DFT results

When a neutral Hf vacancy (VHf) (site 2 of 2) in Hf$_3$ZrO$_8$ in Pmm2 (calculated in a cell of 24 atoms) is calculated with DFT-HSE06, the calculated largest gap near E$_F$ is 3.513 eV, the calculated energy gap between occupied and unoccupied states is 0.824 eV, the net magnetic moment of the simulation cell (spin only) is 4 μB and the highest spin moment of any atom is 0.745 μB. When Mg$_2$BeCd$_2$Te$_5$ in Cm is calculated with DFT-r2SCAN, the calculated largest gap near E$_F$ is 1.941 eV and the calculated energy gap between occupied and unoccupied states is 1.941 eV. We ran DFT-PBEsol on neutral Li at an interstitial site (Li$_{i}$) in CuZnO$_2$ in P3m1 (calculated in a cell of 36 atoms) and found that its maximum displacement of a host atom from its unrelaxed position is 0.416 Å. We ran SevenNet-0 (machine-learned potential) on a neutral N vacancy (VN) (next to 3 Si) in Ge$_3$Si$_3$N$_8$ in R3 (28-atom cell, μ$_i$ = μ$_i$(pure element)) and found that its formation energy is 4.9 eV. We ran DFT-PBEsol on neutral N at an interstitial site (N$_{i}$) in Ta$_2$NbC$_3$ in P$\bar{3}$m1 (calculated in a cell of 24 atoms) and found that its DOS near E$_F$ (about ±0.4 eV) is 0.311 states/eV per atom. In experiments on SrSe (Fm-3m), the electron affinity is 1.77 eV (temperature dependence of conductivity and thermionic emission). When the (110) surface plane of B1 SrSe (11.0 Å thick) is calculated with HSE06@PBE, the electron affinity χ is 2.0 eV. We ran DFT-PBEsol on S substituting for N in LaNiBN in P4/nmm (25% S) and found that its DOS near E$_F$ (about ±0.4 eV) is 0.426 states/eV per atom. We ran SevenNet-l3i5 (machine-learned potential) on In$_4$Ga$_4$As$_6$SbP in Pm and found that its E$_{form}$ is -0.2 eV/atom. When BeCo in Pm-3m is calculated with DFT-r2SCAN, the calculated band gap E$_g$ is 0.0 eV. When the (110) surface of InLiO in P4/mmm (10.4 Å film) is calculated with DFT-PBE, the DOS near E$_F$ (about ±0.2 eV) is 0.181 states/eV per atom. As measured, Au (fcc, Fm-3m) has a work function of 5.47 eV (single crystal, (001) face). We ran DFT-r2SCAN on the (001) surface plane of body-centered cubic Au (11.6 Å thick) and found that its work function is 4.9 eV. We ran DFT (LDA) on a slab cut parallel to the (001) plane of ZrPt (roughly 8 Å in thickness, outermost Pt sites occupied by Ni) and found that its DOS near E$_F$ (about ±0.2 eV) is 0.962 states/eV per atom. We ran DFT-r2SCAN on the (111) surface plane of AcH$_2$ in Fm$\bar{3}$m (10.1 Å thick) and found that its DOS near E$_F$ (about ±0.2 eV) is 0.195 states/eV per atom. When C (graphene) is measured, the work function is 4.5 eV (monolayer, neutral graphene). When a 2D sheet of C in R$\bar{3}$m (thickness of 3 layers) is calculated with optB88-vdW, the work function is 4.7 eV. We ran RPBE on Ta substituting for Si in SiGe in Pmma (1 in 16) and found that its net magnetic moment of the simulation cell (spin only) is 0.954 μB and its highest spin moment of any atom is 0.518 μB. Measurements on GeTe (R3m) find an optical gap of 0.5 eV. We ran DFT-PBEsol on cubic GeTe in Fm-3m and found that its calculated band gap E$_g$ is 0.2 eV.